Hf-Ta-Nb compound HfTaNb in I4mm by r2SCAN-L -> DOS near EF (about ±0.2 eV) 1.410 states/eV per atom, average vF 3.614 10⁵ m/s
1T-TiTe₂ by DFT-r2SCAN -> DOS near EF (about ±0.2 eV) 0.423 states/eV per atom, average vF 4.001 10⁵ m/s
titanium indium antimonide TiInSb in P4/nmm by DFT-r2SCAN -> DOS near EF (about ±0.2 eV) 0.828 states/eV per atom, polarization-averaged intraband plasma energy 4.362 eV, in-plane Drude plasma frequency 4.568 eV, ħω_p,c 3.917 eV, ρ × λ (directional average) 11.64 10⁻¹⁶ Ω m², basal-plane ρλ 11.01 10⁻¹⁶ Ω m²
wolframite-type TaInO₄, +1% uniaxial strain parallel to [010] by r2SCAN+SOC -> mean atomic volume 12.1 Å^3/atom [lab value: unstrained TaInO4 (P2/c): volume = 11.98 Å³/atom (diffraction)]
SnInAlSrO₆ in R3 by MACE-MPA-0+D3(BJ) (machine-learned potential) -> bulk modulus B 102 GPa
tungsten selenide WSe₃ in Im-3 by DFT-HSE06 -> mean atomic volume 21.8 Å^3/atom
Cl in Cmce by HSE06+D3 -> lowest zone-center optical phonon frequency (negative if imaginary) 28.07 1/cm
InSeI in C2/m by rVV10 (remark: doubtful: it relaxed to a cell whose proportions differ from the given one's by over 8%) -> bulk modulus B 19 GPa
rubidium potassium gold arsenide Rb₂KAu₃As₂ in R-3m, pressure: 2 GPa by DFT-HSE06 -> mean atomic volume 28.3 Å^3/atom
wurtzite GaAs by DFT-PBEsol -> mean atomic volume 22.6 Å^3/atom [lab value: GaAs (F-43m): volume = 22.59 Å³/atom (diffraction)]
RbCaSbI6 in P312, +1.5% biaxial strain in the (0001) plane, other dimensions held by DFT-r2SCAN (remark: without LO-TO splitting) -> highest Γ-point phonon frequency 178 1/cm
Ca-La-Rh-Pt compound CaLaRhPt in Amm2 by MACE-MPA-0 (machine-learned potential) -> lowest zone-center optical phonon frequency (negative if imaginary) 61.03 1/cm